DFT results

K1 P2 S6 Sb1 in P2_1, monoclinic
functional: DFT-HSE06
calculated minimum direct band gap: 3.17 eV
lab value: optical gap = 2.9 eV (give or take 0.1, at room temperature, by diffuse reflectance, on a powder)

KCuPtSe3 in Cmcm
functional: DFT-PBE
heat of formation: -0.5 eV/atom

magnesium metagermanate ilmenite
functional: DFT-PBE
atomic volume: 10 Å³/atom
lab value: volume = 9.67 Å³/atom (diffraction)

YSc2ZrN4 in I4/mmm
functional: DFT-r2SCAN
atomic volume: 12 Å³/atom

Co1 Si2 Th1 in Cmcm, orthorhombic
functional: DFT-r2SCAN
heat of formation: -0.8 eV/atom

As1 Pd1 Yb1 in P6_3/mmc, hexagonal
functional: DFT-r2SCAN
calculated energy band gap: 0.0 eV

Ca3 Mn2 S7 Tl4 in P-3m1, trigonal
functional: DFT-r2SCAN
magnetic moment: 0.0 μB per atom

B1 Co1 O3 in C222_1, orthorhombic
functional: r²SCAN+U
atomic volume: 9 Å³/atom

barium aluminum oxide in Ama2, orthorhombic
functional: DFT-HSE06
calculated minimum direct band gap: 5.71 eV
lab value: BaAl2O4 (P63): optical gap = 6.5 eV (roughly, at 10 K, by ultraviolet excitation spectroscopy, on a powder)

Ba1 O2 Sr1 in Fd-3m, cubic
functional: DFT-r2SCAN
density ρ: 5.56 g cm⁻³
decomposition energy ΔEd (compound minus competing phases): 23 meV/atom
cohesive energy: 5.21 eV/atom

Hf2 Lu1 O8 Ta1 in P2, monoclinic
functional: DFT-HSE06
calculated minimum direct band gap: 5.52 eV

sodium ozonide in Imm2, orthorhombic
functional: r²SCAN+rVV10
atomic volume: 13 Å³/atom
lab value: volume = 13.33 Å³/atom (diffraction)

Na1 O6 V1 W1 in P-1, triclinic
functional: DFT-HSE06
calculated energy band gap: 4.4 eV

KSb(BF4)F3 in P63
functional: DFT-PBE
heat of formation: -2.7 eV/atom

Ca4 Ni1 O5 in R-3m, rhombohedral
functional: r²SCAN+U
remark: the magnetic order is undecided
magnetic moment: 0.2 μB per atom

Fe3 O6 V1 in Cm, monoclinic
functional: r²SCAN+U+rVV10
remark: the magnetic order is undecided
maximum local moment m_max: 3.90 μ_B
magnetization: 0.32 T
energy gain of the FM state over the most stable alternative spin configuration: -200 meV per magnetic atom

Cu1 F4 Rb1 in P4_2/m, tetragonal
functional: PBE0
heat of formation: -2.0 eV/atom

As2 Mg4 Sb1 Tl1 in P4/mmm, tetragonal
functional: DFT-r2SCAN
magnetic moment: 0.0 μB per atom

Li17Fe6N12 in I222
functional: DFT-r2SCAN
density ρ: 3.17 g cm⁻³
decomposition energy ΔEd (compound minus competing phases): 18 meV/atom
cohesive energy: 3.74 eV/atom
electronic density of states at the Fermi level N(EF): 0.14 per eV per atom

SiI2 in P-1
functional: r²SCAN+D4
density ρ: 3.87 g cm⁻³
decomposition energy ΔEd (compound minus competing phases): 61 meV/atom

sodium iron arsenide in P4/nmm, tetragonal
functional: r²SCAN linear response, mean field
mean-field Néel temperature T_N from linear-response theory: 332 K

As4 Mg1 Mn5 in P-3m1, trigonal
functional: DFT-r2SCAN
magnetic moment: 0.0 μB per atom

Co2 Pb1 Zr2 in Cmmm, orthorhombic
functional: DFT-r2SCAN
atomic volume: 18 Å³/atom

Cl1 H4 O1 P1 in P1, triclinic
functional: r²SCAN+D4
atomic volume: 13 Å³/atom